DFT results

[non-SCC DFTB+LJ (tight binding)] w-BN (112̄0), 12.7 Å thick: computed smallest direct gap = 4.579 eV; vs measured: BN (hexagonal (layered), P63/mmc): smallest direct gap = 6.42 eV (film, 300 K, photocurrent excitation spectroscopy)
[HSE06@PBE] zinc-blende CdS (110), 6.2 Å thick: ionization energy = 6.54 eV; vs measured: CdS (phase not stated): ionisation energy = 6.7 eV (single crystal, (110) face, 1x1 surface)